DFT results

Within HSEsol, In₄Se₃ (space group Pnnm, orthorhombic) is found to have a volume of 27.2 Å³/atom.

Within r2SCAN+rVV10, Hg₈Cd₇RuTe₈Se₈ (space group P1, triclinic) is found to have an E_f of -0.31 eV/atom.

Within DFT (r2SCAN), PrPdPb (space group P6̄2m, hexagonal) (remark: 4f moments left out) is found to have a net magnetization of 0.00 μB/atom.

AlPO₄ (space group P2₁, monoclinic) was studied in hybrid DFT (HSE06), where its net magnetization equals 0.00 μB/atom.

Within a hybrid's calculation of manganese's light (HSE06 ΔSCF on r2SCAN+U's structure, scaled to measurement), CaAs₂O₆ (space group P3̄1m, trigonal) is found to have a Mn²⁺ emission energy of 2.461 eV.

Within hybrid DFT (HSE06), SnSb₄Te₇ (space group P3̄m1, trigonal) is found to have a calculated band gap of 0.26 eV.

Within r2SCAN+D4, SbAs (space group R3m) is found to have a volume of 25.9 Å³/atom. As measured, SbAs (R-3m) has a volume of 25.35 Å³/atom (diffraction).

Within r2SCAN+rVV10, antiperovskite La3AlN (space group Pm-3m) is found to have an E_f of -0.91 eV/atom.

Ta on the Bi site (TaBi) in BiNbO₄ (space group P1̄, triclinic) was studied in r2SCAN, against HSE06's band edges, where its energy separation between the deepest defect level and the nearest band edge equals 0.72 eV.

Sm₃GaC (space group Pnma, orthorhombic) was studied in DFT (r2SCAN), where its modulus of rigidity equals 44 GPa and its modulus of elasticity equals 110 GPa.

Zn₂GeSiP₄ (space group I4̄, tetragonal) was studied in r2SCANh, where its E_f equals -0.36 eV/atom.

Mn3Co4Ge (space group I4/mmm) was studied in DFT (r2SCAN), where its lowest E_f (antisite pair) equals -0.19 eV.

Rb₄BeP₂ (space group R3̄m, rhombohedral) was studied in r2SCAN+rVV10, where its volume equals 35.4 Å³/atom.

The Cl interstitial (Clᵢ) in Zr₈CO₃ (space group C2/m, monoclinic) was studied in DFT (r2SCAN) (remark: with one O atom pushed out of its site, with the framework broken), where its Cl binding energy (one added atom) equals 0.94 eV.

Within DFT (r2SCAN), AgCrSe₂ (space group R3m, rhombohedral) is found to have a net magnetization of 0.00 μB/atom. In experiments on AgCrSe2 (R3m), the saturation moment per atom is 0.7 μB (hexagonal delafossite-type, polar R3m, single crystal, in a saturating field, pulsed-field magnetization).

Rb₂Cd₂O₃ (space group P2₁/c, monoclinic) was studied in DFT (r2SCAN), where its calculated density equals 5.42 g/cm^3, its ΔE vs. competing phases equals -6 meV per atom and its atomization energy per atom equals 2.98 eV/atom.

The (111) surface of cubic Y2O3 (space group Ia-3) was studied in r2SCAN+U+rVV10, where its surface energy γ equals 1.23 J m⁻². In the lab, Y2O3 (cubic, Ia-3) shows a mean surface energy of 1.66 J/m² (surface enthalpy).

A (001)-oriented surface of Os₃PtAl₄ (space group P4/mmm, tetragonal) was studied in DFT (r2SCAN), where its E_vac − EF equals 4.45 eV.

Within the study of a defect (r2SCAN, against HSE06's band edges), the Fe interstitial (Feᵢ) in InAlN₂ (space group Pmc2₁, orthorhombic) is found to have a mid-gap defect formation energy in the most favourable chemical-potential limit of 3.10 eV and an interstitial E_f at EF = Eg/2 (elemental chemical potential) of 3.00 eV.

PtGe2 (space group Pnnm) was studied in DFT (r2SCAN), where its lowest E_f (antisite pair) equals 2.20 eV.

La₂ZnNiO₆ (space group P2₁/c, monoclinic) was studied in r2SCAN+U, where its E_f equals -2.55 eV/atom.

Within r2SCAN+U, Li₆Co₅(P₂O₇)₄ (space group P1̄, triclinic) is found to have a volume of 10.6 Å³/atom.

Sc₃₂Mg₁₆BO₁₆ (space group R3m, rhombohedral) (NSP calculation) was studied in DFT (r2SCAN), where its E_f equals -1.56 eV/atom.

Within r2SCAN+D4, BiSbS3 (space group Pnma) is found to have a bulk modulus of 29 GPa.